hexagonal VCu$_{3}$ in P6$_{3}$/mmc
functional: PBEsol
remark: not the ground state
Poisson's ratio (Hill average): 0.334
longitudinal speed of sound in a polycrystal: 5.415 km/s
transverse speed of sound in a polycrystal: 2.705 km/s
elastic Debye temperature: 394.7 K

cubic Pd$_{7}$Au in Fm-3m
functional: r²SCAN
Poisson's ratio (Hill average): 0.405
longitudinal speed of sound in a polycrystal: 4.239 km/s
transverse speed of sound in a polycrystal: 1.694 km/s
elastic Debye temperature: 230.1 K

cubic Zr$_{3}$Pd in Pm-3n
functional: PBEsol
Poisson's ratio (Hill average): 0.392
longitudinal speed of sound in a polycrystal: 4.540 km/s
transverse speed of sound in a polycrystal: 1.917 km/s
elastic Debye temperature: 238.7 K

cubic ordered TlCd$_{0.5}$Zn$_{0.5}$F$_{3}$ in Fm-3m
functional: AM05
Poisson's ratio (Hill average): 0.361
longitudinal speed of sound in a polycrystal: 3.646 km/s
transverse speed of sound in a polycrystal: 1.700 km/s
elastic Debye temperature: 227.8 K

cubic Rh$_{7}$Zn in Fm-3m
functional: PBEsol
Poisson's ratio (Hill average): 0.275
longitudinal speed of sound in a polycrystal: 6.173 km/s
transverse speed of sound in a polycrystal: 3.441 km/s
elastic Debye temperature: 479.6 K

cubic perovskite potassium tantalum oxide
functional: r²SCAN
Poisson's ratio (Hill average): 0.234
longitudinal speed of sound in a polycrystal: 7.458 km/s
transverse speed of sound in a polycrystal: 4.395 km/s
elastic Debye temperature: 621.4 K
experiment: Poisson's ratio 0.27, Debye temperature 594 K (cubic perovskite, from elastic constants, low-temperature limit)

cubic W$_{3}$Ir in Pm-3n
functional: PBEsol
Poisson's ratio (Hill average): 0.315
longitudinal speed of sound in a polycrystal: 5.157 km/s
transverse speed of sound in a polycrystal: 2.682 km/s
elastic Debye temperature: 359.2 K

cubic Sr$_{6}$Al$_{2}$O in Fm-3m
functional: PBEsol
Poisson's ratio (Hill average): 0.337

cubic ZrRuFeGe in F-43m
functional: r²SCAN
Poisson's ratio (Hill average): 0.290
longitudinal speed of sound in a polycrystal: 6.140 km/s
transverse speed of sound in a polycrystal: 3.339 km/s
elastic Debye temperature: 456.0 K

cubic Ba$_{4}$Ni in Pm-3m
functional: LDA
Poisson's ratio (Hill average): 0.309
longitudinal speed of sound in a polycrystal: 2.598 km/s
transverse speed of sound in a polycrystal: 1.366 km/s
elastic Debye temperature: 132.3 K

cubic He (helium) in Fm-3m, pressure: 4 GPa
functional: r2SCAN+D3(BJ)
Poisson's ratio (Hill average): 0.302

cubic MgZrIrAl in F-43m
functional: WC
Poisson's ratio (Hill average): 0.314
longitudinal speed of sound in a polycrystal: 5.242 km/s
transverse speed of sound in a polycrystal: 2.730 km/s
elastic Debye temperature: 357.9 K

cubic Pd$_{7}$Ag in Fm-3m
functional: r²SCAN
Poisson's ratio (Hill average): 0.383
longitudinal speed of sound in a polycrystal: 4.449 km/s
transverse speed of sound in a polycrystal: 1.938 km/s
elastic Debye temperature: 263.2 K

rhombohedral HfAlS$_{2}$ in R-3m, same cell size and shape as HfInS$_{2}$
functional: PBEsol
Poisson's ratio (Hill average): 0.073
longitudinal speed of sound in a polycrystal: 3.037 km/s
transverse speed of sound in a polycrystal: 2.061 km/s
elastic Debye temperature: 234.4 K

cubic Rh$_{7}$Al in Fm-3m
functional: r²SCAN
Poisson's ratio (Hill average): 0.267
longitudinal speed of sound in a polycrystal: 6.373 km/s
transverse speed of sound in a polycrystal: 3.593 km/s
elastic Debye temperature: 497.4 K

cubic Laves phase lanthanum dialuminide
functional: HISS
Poisson's ratio (Hill average): 0.207
longitudinal speed of sound in a polycrystal: 5.454 km/s
transverse speed of sound in a polycrystal: 3.313 km/s
elastic Debye temperature: 385.9 K
experiment: Debye temperature 374 K (cubic Laves)

cubic Hg$_{7}$In in Fm-3m
functional: HSE06
Poisson's ratio (Hill average): 0.384
longitudinal speed of sound in a polycrystal: 1.294 km/s
transverse speed of sound in a polycrystal: 0.561 km/s
elastic Debye temperature: 62.65 K

LuCu6Se8 in Fm-3m
functional: r²SCAN
Poisson's ratio (Hill average): 0.395
longitudinal speed of sound in a polycrystal: 3.904 km/s
transverse speed of sound in a polycrystal: 1.627 km/s
elastic Debye temperature: 184.7 K

cubic Pb$_{4}$Po$_{3}$Te in Pm-3m
functional: r²SCAN
Poisson's ratio (Hill average): 0.248
longitudinal speed of sound in a polycrystal: 2.846 km/s
transverse speed of sound in a polycrystal: 1.648 km/s
elastic Debye temperature: 164.1 K

trigonal Sn$_{3}$SeTe$_{2}$ in P-3m1, same cell size and shape as Ge$_{3}$SeTe$_{2}$
functional: rev-vdW-DF2
Poisson's ratio (Hill average): 0.338

Pb2ZrTaO6 in Fm-3m
functional: r²SCAN
Poisson's ratio (Hill average): 0.386
longitudinal speed of sound in a polycrystal: 5.130 km/s
transverse speed of sound in a polycrystal: 2.209 km/s
elastic Debye temperature: 309.3 K

cubic Rb$_{2}$SiH$_{6}$ in Fm-3m, same cell size and shape as Cs$_{2}$SiH$_{6}$
functional: HSE06
Poisson's ratio (Hill average): 0.186
longitudinal speed of sound in a polycrystal: 2.867 km/s
transverse speed of sound in a polycrystal: 1.780 km/s
elastic Debye temperature: 226.0 K

Zr2I5Br in Amm2, on the lattice of Zr2I5Cl
functional: rVV10
Poisson's ratio (Hill average): 0.241

cubic RuPd$_{3}$ in Pm-3m
functional: WC
Poisson's ratio (Hill average): 0.321
longitudinal speed of sound in a polycrystal: 5.498 km/s
transverse speed of sound in a polycrystal: 2.825 km/s
elastic Debye temperature: 388.1 K

Cs2PdF6 in Fm-3m
functional: HSE06
Poisson's ratio (Hill average): 0.315
longitudinal speed of sound in a polycrystal: 2.373 km/s
transverse speed of sound in a polycrystal: 1.234 km/s
elastic Debye temperature: 148.7 K

cubic NiCdC$_{6}$N$_{6}$ in Fm-3m
functional: r²SCAN
Poisson's ratio (Hill average): 0.387

cubic RbKZnSe in F-43m
functional: PBEsol
remark: doubtful
Poisson's ratio (Hill average): 0.275

cubic ReSTe in F-43m
functional: r²SCAN
Poisson's ratio (Hill average): 0.248
longitudinal speed of sound in a polycrystal: 4.056 km/s
transverse speed of sound in a polycrystal: 2.348 km/s
elastic Debye temperature: 278.1 K

cubic Ti$_{7}$Ni in Im-3m
functional: BEEF-vdW
Poisson's ratio (Hill average): 0.396
longitudinal speed of sound in a polycrystal: 5.424 km/s
transverse speed of sound in a polycrystal: 2.254 km/s
elastic Debye temperature: 300.3 K

ε-iron monosilicide
functional: r²SCAN
Poisson's ratio (Hill average): 0.220
longitudinal speed of sound in a polycrystal: 8.465 km/s
transverse speed of sound in a polycrystal: 5.072 km/s
elastic Debye temperature: 758.8 K
experiment: Debye temperature 680 K (single crystal, from elastic constants, from measured low-temperature elastic constants)

cubic Cs$_{2}$NaInCl$_{6}$ (cesium sodium indium chloride) in Fm-3m
functional: r²SCAN
Poisson's ratio (Hill average): 0.255
longitudinal speed of sound in a polycrystal: 3.410 km/s
transverse speed of sound in a polycrystal: 1.957 km/s
elastic Debye temperature: 209.3 K

orthorhombic CdNi$_{2}$ in Pnma
functional: PBEsol
Poisson's ratio (Hill average): 0.339
longitudinal speed of sound in a polycrystal: 4.892 km/s
transverse speed of sound in a polycrystal: 2.413 km/s
elastic Debye temperature: 342.9 K